Simulation summary

With r²SCAN+D3(BJ), we obtain for trigonal SnPtS2Se2 (#156) an a of 3.679 Å and a lattice constant c of 23.08 Å.

With DFT (PBEsol), we obtain for MnP-type NiSi (#62) an a of 5.116 Å, a b-axis length of 3.353 Å, a lattice constant c of 5.506 Å, a density of 6.102 g/cm3, a mean nearest-neighbour (NN) spacing of 2.265 Å and a minimum interatomic distance of 2.265 Å. As measured, NiSi (Pnma) has a = 5.182, b = 3.334, c = 5.619 Å (powder X-ray diffraction, on the paper's own axes) and a density of 5.86 g/cm³ (B31 (MnP type)).

With DFT (PBEsol), we obtain for Ba2Si3Ge (Imm2) an a of 4.560 Å, a b-axis length of 4.715 Å, a lattice constant c of 14.20 Å, a density of 4.693 g/cm3, a mean nearest-neighbour (NN) spacing of 2.682 Å and a minimum interatomic distance of 2.335 Å.

Calculations on S substituting for P (SP) (site 1 of 3) in rhombohedral ordered GaP0.75As0.25 (#160) (site fraction 1/12) with DFT (PBEsol) yield an a of 3.904 Å, a lattice constant c of 37.99 Å, an average distance from the dopant site to its 4 nearest neighbors of 2.457 Å and a relative variation of the volume per atom of 0.859 %.

Calculations on Hg substituting for In (HgIn) in rhombohedral AuInSeTe (#160) (site fraction 1/7) with DFT (PBE) yield an a of 4.514 Å, a lattice constant c of 21.83 Å, an average distance from the dopant site to its 4 nearest neighbors of 2.875 Å and a relative variation of the volume per atom of -0.893 %.

With DFT (PBE), we obtain for hexagonal Hf2S (#194) an a of 3.386 Å, a lattice constant c of 11.81 Å, a density of 11.02 g/cm3, a mean nearest-neighbour (NN) spacing of 2.633 Å and a minimum interatomic distance of 2.633 Å. As measured, it has a = 3.377, c = 11.851 Å (powder, X-ray diffraction) and a density of 11 g/cm³ (x-ray).

Calculations on cubic ZrNbF6 (#225) with DFT (r2SCAN) yield an a of 8.314 Å.

Calculations on Sn substituting for Al (SnAl) in hexagonal AlBNP (#187) (25% Sn doping) with PBE+D3(BJ) yield an a of 3.197 Å, a lattice constant c of 6.319 Å, an average distance from the dopant site to its 3 nearest neighbors of 2.012 Å and a relative variation of the volume per atom of -0.429 %.

With DFT (PBEsol), we obtain for rocksalt SrSe (#225) an a of 6.201 Å, a density of 4.640 g/cm3, a mean nearest-neighbour (NN) spacing of 3.101 Å and a minimum interatomic distance of 3.101 Å. When it is measured, a = 6.24 Å (NaCl type) and the density is 4.53 g/cm³ (rock-salt, calculated density).

Calculations on greenockite (CdS) with DFT (PBE) yield an a of 4.203 Å and a lattice constant c of 6.840 Å. Measurements on CdS (P63mc) find a = 4.136, c = 6.714 Å.

Calculations on WMo (P4/mmm) (under +0.75% of biaxial strain in the (001) plane) with DFT (PBE) yield an a of 3.193 Å and a lattice constant c of 3.157 Å.

With DFT (PBEsol), we obtain for Ge substituting for Al (site 2 of 3) in GaAl3O6 (R3) (1 in 12) an a of 4.870 Å, a lattice constant c of 13.18 Å, an average distance from the dopant site to its 6 nearest neighbors of 2.050 Å and a relative variation of the volume per atom of 1.975 %.

With DFT (PBE), we obtain for rock-salt BaS (Fm-3m) an a of 6.443 Å, a density of 4.206 g/cm3, a mean nearest-neighbour (NN) spacing of 3.222 Å and a minimum interatomic distance of 3.222 Å. When it is measured, a = 6.38 Å (cF8) and the density is 4.3 g/cm³ (cubic, 293 K).

With DFT (PBEsol), we obtain for La5YO9 (R3) an a of 6.691 Å and a lattice constant c of 17.98 Å.

With DFT (r2SCAN), we obtain for AlB2-type VB2 (#191) an a of 2.988 Å and a lattice constant c of 3.015 Å. When it is measured, a = 3, c = 3.06 Å (C32).

Calculations on trigonal ordered In0.75Al0.25N (#156) with DFT (PBEsol) yield an a of 3.425 Å, a lattice constant c of 11.19 Å, a density of 6.244 g/cm3, a mean nearest-neighbour (NN) spacing of 2.051 Å and a minimum interatomic distance of 1.870 Å.